DFT results

triclinic RbHg$_4$In$_2$Ga$_3$Se$_6$S$_6$ (P1) by r²SCAN -> mean atomic volume 26.8 Å³/atom
rhombohedral Zn$_9$Ge$_8$Ta$_2$O$_{30}$ (R3) by r²SCAN -> mean atomic volume 10.1 Å³/atom
cubic Sr$_8$Fe$_7$WO$_{24}$ (Pm$\bar{3}$m) by r2SCAN+U -> mean atomic volume 11.7 Å³/atom
Ti2Fe3Si (P63/mmc) by r²SCAN -> mean atomic volume 12.9 Å³/atom
La2BC (C2/m) by r²SCAN -> mean atomic volume 24.2 Å³/atom
monoclinic Ti$_2$Nb$_4$N$_3$Cl$_5$F (Cm) by r2SCAN+D4 -> mean atomic volume 16.2 Å³/atom
LiAl2VN4 (I-42m) by r²SCAN -> mean atomic volume 10.6 Å³/atom
alpha-Cs2MoO4 (Pnma) by r²SCAN -> mean atomic volume 23.2 Å³/atom; vs lab value: volume = 23.15 Å³/atom (diffraction)
OsSiTe (P21/c) by r2SCAN+rVV10 -> mean atomic volume 19.4 Å³/atom
rhombohedral AlSi$_2$S (R$\bar{3}$m) by HSE06 -> mean atomic volume 22.4 Å³/atom
hexagonal YNi$_2$Zn$_3$ (P6/mmm) by PBEsol -> mean atomic volume 14.8 Å³/atom
tetragonal RbPtBi (I4/mmm) by r2SCAN+rVV10 -> mean atomic volume 39.7 Å³/atom
triclinic Cs$_{18}$Ti$_4$O$_{17}$ (P$\bar{1}$) by r²SCAN -> mean atomic volume 25.9 Å³/atom
monoclinic Ag$_2$SnSe$_3$ (Cc) by r²SCAN -> mean atomic volume 26.8 Å³/atom
ScH2Br (Pca21) by r²SCAN -> mean atomic volume 16.0 Å³/atom
cubic SrTi$_2$Al$_{20}$ (Fd$\bar{3}$m) by r²SCAN -> mean atomic volume 17.2 Å³/atom
monoclinic SrLaMgFeO$_6$ (Cm) by r2SCAN+rVV10 -> mean atomic volume 11.3 Å³/atom
rhombohedral dibismuth triselenide (R$\bar{3}$m) by HSE06+D3 -> mean atomic volume 27.3 Å³/atom; vs lab value: volume = 28.38 Å³/atom (diffraction)
orthorhombic Fe$_4$AlB$_4$ (Immm) by r²SCAN -> mean atomic volume 8.6 Å³/atom
cubic La$_3$Cu$_3$Sb$_4$ (I$\bar{4}$3d) by r2SCAN+rVV10 -> mean atomic volume 23.8 Å³/atom
Cs2La4Th2Ge5Se7 (P1) by PBEsol -> mean atomic volume 31.1 Å³/atom
tetragonal TiW$_2$In (P4/nmm) by r²SCAN -> mean atomic volume 18.0 Å³/atom
Co2ZnGa4Ge (P-1) by rev-vdW-DF2 -> mean atomic volume 15.5 Å³/atom
tetragonal Hf$_3$Os$_2$Bi (P4/mmm) by r²SCAN -> mean atomic volume 19.8 Å³/atom